DFT results

With LDA, we obtain for Se (elemental selenium) [C2/m, #12] (remark: doubtful) a density of states within about 0.2 eV of the Fermi level of 0.179 states/eV per atom.
Calculations on a sheet of IScTe with PBEsol (remark: doubtful) yield an electron affinity of 4.53 eV.
With r2SCAN, we obtain for Al4As6GaIn [C222, #21] (-1.2% (001) biaxial strain) a lattice constant a of 5.681 Å, a lattice constant b of 16.98 Å, a lattice constant c of 5.816 Å, a density of 4.391 g/cm³, a mean distance to the nearest neighbour of 2.462 Å and a shortest distance from In to its first shell of neighbours of 2.599 Å.
With SevenNet-l3i5 (machine-learned potential), we obtain for hcp Al [P63/mmc] (-2.4% biaxial strain in the (0001) plane) a volume of 16.2 Å³ per atom. Measurements on unstrained Al (Fm-3m) find a volume of 16.60 Å³/atom (diffraction).
Calculations on FeNi [P-6m2, #187] (uniaxial strain ∥ [1-100]: -1.6%) with PBE yield a volume of 11.2 Å³ per atom. Measurements on unstrained FeNi (P4/mmm) find a volume of 11.49 Å³/atom (diffraction).
Calculations on willemite-II trisilicon tetranitride with PBEsol yield an energy relative to the P63/m structure of 84.00 meV/atom.
With PBE0@PBE, we obtain for Mo3Te8W [Pmm2, #25] a theoretical smallest direct gap of 1.976 eV.
With r2SCAN, we obtain for Nb3O8W [P2/m, #10] a density of states within about 0.4 eV of the Fermi level of 0.410 states/eV per atom.